According to MACE-MPA-0 (machine-learned potential), ordered NaNbSe1.5S0.5 (space group P3m1, trigonal) has a volume of 20.2 Å³ per atom. At the Stillinger-Weber (force field) level, ordered Hg0.25Zn0.75S0.75Te0.25 (space group R3m, rhombohedral) shows a volume of 23.0 Å³ per atom. At the r²SCAN level, CoNi3 (space group I4/mmm, tetragonal) shows a volume of 10.6 Å³ per atom. According to PET-OMAD-S (machine-learned potential), Ca4PS2Cl (space group I4/mmm) has a volume of 23.0 Å³ per atom. At the GGA-PBEsol level, Nb2CoIrSi2 (space group P-4m2, tetragonal) shows a volume of 15.8 Å³ per atom. At the GGA-PBEsol level, Lu6O3N2 (space group C2/m, monoclinic) ((100) biaxial strain, ε = +1.5%) shows a volume of 14.2 Å³ per atom. Measurements on Sn (I41/amd) find a volume of 27.06 Å³/atom (298 K, diffraction). At the LDA level, Sn (space group C2/m, monoclinic) shows a volume of 34.3 Å³ per atom. At the optB88-vdW level, RbYO2 (space group R-3m, rhombohedral) shows a volume of 17.2 Å³ per atom. At the MACE-MPA-0 (machine-learned potential) level, ZrNiSi3 (space group Cmmm) (at 3 GPa) shows a volume of 15.0 Å³ per atom. As measured, unstrained Nb3B4 (Immm) has a volume of 10.97 Å³/atom (diffraction). At the GGA-PBEsol level, Nb3B4 (space group Immm, orthorhombic) (uniaxial [100] strain of +1.2%) shows a volume of 10.4 Å³ per atom. According to TM, CsAlAsH (space group P3m1) (+0.8% biaxial strain in the (0001) plane) has a volume of 24.3 Å³ per atom. According to PET-OMat-S (machine-learned potential), Ir2Co2PtAl5 (space group C2/m, monoclinic) has a volume of 13.2 Å³ per atom. At the BEEF-vdW level, FeCo2Pb (space group Fm-3m) shows a volume of 14.5 Å³ per atom. According to HSE06, SrGeCl6 (space group Fm-3m, cubic) has a volume of 34.8 Å³ per atom. According to PET-OMat-S (machine-learned potential), Na2LiMoO3F3 (space group R3, rhombohedral) has a volume of 12.9 Å³ per atom. According to r²SCAN, Sr3Zn2Sn2 (space group Immm, orthorhombic) ((001) biaxial strain, ε = -1.5%) has a volume of 30.4 Å³ per atom.